Calculated properties

Q: What does HSE06 give for Mn3Pt5 (space group P2/m) (+0.5% biaxial strain in the (001) plane)?
A: The net spin moment is 0.00 μB per atom.

Task: estimate the DSH result for C18H8N4O2 (space group P21/c) (at 1 GPa).
Answer: theoretical minimum direct band gap 2.977 eV

Task: estimate the rev-vdW-DF2 result for demicheleite-(Cl) (BiSCl) (space group Pnma).
Answer: average electron effective mass 0.76 m_0

Q: What does PBE0@PBE give for GaAl2PAs2 (space group Imm2) (-3% biaxial strain in the (100) plane, other dimensions held)?
A: The theoretical band-gap energy is 2.41 eV.

Task: estimate the G0W0+BSE result for CSe2 (space group Pnma).
Answer: E_B of the lowest-lying direct exciton 1.435 eV, lowest bright exciton energy 3.117 eV and n at 589 nm including e–h interaction 2.138

Q: What does HSE06 give for Ti3NbCoAl5 (space group P4mm) (-3% uniaxial strain along [001])?
A: The density of states within about 0.2 eV of the Fermi energy is 0.418 states/eV per atom.

Task: estimate the PBEsol result for In2GaAs3 (space group C2/m) (+2% biaxial strain in the (001) plane).
Answer: average volume per atom 22.4 Å³ per atom

Task: estimate the PET-OMAD-S (machine-learned potential) result for LaZnAlGaGe (space group P4mm).
Answer: average volume per atom 19.5 Å³ per atom

Task: estimate the PET-OMat-S (machine-learned potential) result for Nb2AlN (space group P63/mmc).
Answer: Voigt–Reuss–Hill shear modulus 79.36 GPa, Young's modulus E in the Hill approximation 208.0 GPa, C11 237.6 GPa, C12 127.4 GPa, C13 160.6 GPa and C33 302.3 GPa

Task: estimate the PET-OMAD-S (machine-learned potential) result for BeHgZn3Te5 (space group Imm2).
Answer: lowest optical-branch frequency at the BZ center (negative for an imaginary mode) 21.65 cm-1

Q: What does TPSS give for SrAg6As2 (space group P4/mmm) (at 3 GPa)?
A: The theoretical band-gap energy is 0.00 eV.

Task: estimate the HSE06 result for Pb6Mg2TeSSe6 (space group I4mm) (on the lattice of Pb6Cd2TeSSe6).
Answer: theoretical minimum direct band gap 0.660 eV

Task: estimate the rMS-RPBEl result for Ni2Rh2Al5Si3 (space group Fmm2) (remark: doubtful: it includes the strain energy of another functional's geometry).
Answer: formation enthalpy -0.55 eV atom⁻¹

Task: estimate the HSE06 result for Ta3Ni (space group Pm-3n).
Answer: formation enthalpy -0.04 eV atom⁻¹

Q: What does r2SCAN+D3(BJ) give for GaAl4SbAs4 (space group Imm2)?
A: The theoretical minimum direct band gap is 1.183 eV.

Task: estimate the DD-r2SCANH result for ramsdellite-type TiO2 (+3% uniaxial strain along [010], other dimensions held).
Answer: theoretical minimum direct band gap 4.514 eV
In experiments on unstrained TiO2 (anatase, I41/amd), the smallest direct gap is 3.98 eV (experiment quoted from earlier work).

Q: What does r²SCAN give for Ga5N2P2As (space group C2221)?
A: The average electron effective mass is 0.11 m_0.

Q: What does mBJ give for LaAlOSe2 (space group P4/nmm)?
A: The theoretical minimum direct band gap is 2.085 eV.

Q: What does HSE06 give for MgCuGaTe3 (space group Cm)?
A: The mean bond length between the Ga site and its 4 nearest neighbours is 2.656 Å.

Q: What does r²SCAN give for RhNi7 (space group Fm-3m)?
A: The lowest optical-branch frequency at the BZ center (negative for an imaginary mode) is 125.5 cm-1.

Task: estimate the SCAN result for IrRh5Al8 (space group P2/m).
Answer: density of states within about 0.4 eV of the Fermi energy 0.407 states/eV per atom

Task: estimate the PET-OMAD-S (machine-learned potential) result for Sn8Ge3Si5 (space group Pm).
Answer: bulk modulus K 54 GPa

Q: What does r2SCAN+rVV10 give for WSeTe (space group P3m1) (on the lattice of PtSeTe)?
A: The density of states within about 0.2 eV of the Fermi energy is 0.679 states/eV per atom.

Task: estimate the HISS result for SnBiAs2 (space group R3m).
Answer: density of states within about 0.2 eV of the Fermi energy 0.470 states/eV per atom and average v_F 6.555 10⁵ m/s